First-principles data

At the MACE-MPA-0 (machine-learned potential) level, TiRh4Al3 [No. 139] shows a ΔHf of -1.05 eV/atom.

According to HSE06 hybrid DFT, Ta3Mo2WB6 [No. 5] has a ΔHf of -0.73 eV/atom.

According to r²SCAN+D3(BJ), ordered Ga0.25Al0.75As0.25Sb0.75 [No. 38] (remark: doubtful: it includes the strain energy of another functional's geometry) has a ΔHf of -0.27 eV/atom.

At the N12 level, ScNi4In [F-43m] shows a ΔHf of -0.44 eV/atom.

At the PBEsol+D3(BJ) level, AlSbO4 [No. 63] (remark: doubtful: it includes the strain energy of another functional's geometry) shows a ΔHf of -1.94 eV/atom.

At the DFT (PBEsol) level, CuInS2 [P3m1] shows a ΔHf of -0.43 eV/atom. As measured, CuInS2 (I-42d) has a formation enthalpy of -221.7 kJ/mol.

According to MS-PBEl, InVO4 [No. 216] has a ΔHf of -1.90 eV/atom.

According to DFT (PBEsol), Au2HgSiS3Se [No. 8] has a ΔHf of -0.20 eV/atom.

At the DFT (PBEsol) level, YInS3 [Pnma] shows a ΔHf of -1.33 eV/atom.

According to r²SCAN+D4, ordered Cd0.6Hg0.4Se0.6Te0.4 [No. 8] (remark: doubtful: it includes the strain energy of another functional's geometry) has a ΔHf of -0.47 eV/atom.

At the rVV10 level, RbKNaP [No. 186] shows a ΔHf of -0.33 eV/atom.

According to r²SCAN+rVV10, Ni3Zn3Ge [R-3m] has a ΔHf of -0.19 eV/atom.

At the WC level, Mg4S2SeTe [Amm2] shows a ΔHf of -1.19 eV/atom.

According to r2SCAN meta-GGA, Zn3SnS2Se2 [No. 65] has a ΔHf of -0.49 eV/atom.

At the PET-OMAD-S (machine-learned potential) level, Hf2TiRh9 [No. 164] shows a ΔHf of -0.71 eV/atom.

According to DFT-LDA, Ba6S5Te [C2/m] (remark: doubtful: it includes the strain energy of another functional's geometry) has a ΔHf of -2.11 eV/atom.

At the r2SCAN meta-GGA level, K2SnHfSe4 [No. 10] shows a ΔHf of -1.28 eV/atom.

According to r²SCAN+SOC, SrLaSi2 [Pmc21] has a ΔHf of -0.64 eV/atom.

According to rVV10, ordered MgBr0.25Cl0.25I1.5 [No. 8] has a ΔHf of -1.51 eV/atom.

According to MACE-MPA-0 (machine-learned potential), Pd2CuAgSn8 [No. 139] has a ΔHf of -0.18 eV/atom.

At the DFT (PBEsol) level, Li4SrBi2 [No. 166] shows a ΔHf of -0.69 eV/atom.

At the DFT (PBEsol) level, Y4InAl2N7 [No. 160] shows a ΔHf of -1.25 eV/atom.

According to r2SCAN meta-GGA, HfNbC2 [No. 123] (remark: doubtful: it includes the strain energy of another functional's geometry) has a ΔHf of -0.94 eV/atom.

At the HSE06 hybrid DFT level, RuCuIn [P4/nmm] shows a ΔHf of 0.02 eV/atom.